Computed values

BaAg<sub>3</sub>Si [P4/nmm, no. 129] by r2SCAN meta-GGA → C<sub>11</sub> 77.6 GPa, C<sub>12</sub> 46.7 GPa, C<sub>13</sub> 56.8 GPa, C<sub>33</sub> 84.1 GPa, C<sub>44</sub> 31.5 GPa, C<sub>66</sub> 33.5 GPa
Fe<sub>2</sub>Co [P4/mmm, no. 123] by r2SCAN meta-GGA → reflectivity for light of wavelength 450 nm 52 %, reflectivity for light of wavelength 550 nm 53 %, reflectivity for light of wavelength 633 nm 53 %, reflectivity for light of wavelength 650 nm 53 %
Na<sub>2</sub>LaHgF<sub>8</sub> [P-1, no. 2] by r2SCAN meta-GGA → magnitude of the La quadrupole coupling constant 61.1 MHz, highest pure quadrupole resonance frequency of lanthanum 12.9 MHz
RbLiNbBr<sub>6</sub> [P-31c, no. 163] by r2SCAN+rVV10 → ΔE<sub>f</sub> -1.38 eV per atom
YNiGe<sub>3</sub> [Cmmm, no. 65] by r2SCAN meta-GGA (remark: metallic, and in good metals electrons carry most of the heat) → carrier thermal conductivity at 300 K according to the Wiedemann–Franz law 26 W m-1 K-1, bulk-to-shear modulus ratio 1.56, P-wave velocity V<sub>P</sub> 5.39 km/s, transverse speed of sound 3.17 km/s, average acoustic velocity 3.51 km/s, Debye characteristic temperature 400 K, lower limit of lattice thermal conductivity 0.95 W m-1 K-1 [measured: Debye temperature 236 K (from the heat capacity, on a single crystal)]
Ba2AuSb [Fm-3m] by HSE06 hybrid DFT → calculated smallest direct gap 1.34 eV, calculated band-gap energy (incl. SOC) 0.90 eV, calculated lowest direct bandgap including spin-orbit interaction 1.10 eV
Ti<sub>6</sub>AuGa<sub>5</sub> [Immm, no. 71] by r2SCAN meta-GGA → Drude plasma energy ħΩ_p 2.19 eV, rms Fermi velocity ⟨v_F²⟩^(1/2) 2.64 ×10⁵ m/s, ρ<sub>0λ</sub> product 29.8 ×10⁻¹⁶ Ω m², plasma frequency along the direction where it is lowest 1.98 eV, max. plasma freq. 2.37 eV, product of resistivity and electron mean free path along the most favourable axis 26.2 ×10⁻¹⁶ Ω m²
Li<sub>2</sub>Cu<sub>2</sub>PuSe<sub>4</sub> [C2/m, no. 12] by r2SCAN meta-GGA → Bader volume averaged over Li sites 4.4 Å³, Bader volume averaged over Cu sites 13.9 Å³, Bader volume averaged over Pu sites 19.4 Å³, Bader volume averaged over Se sites 32.8 Å³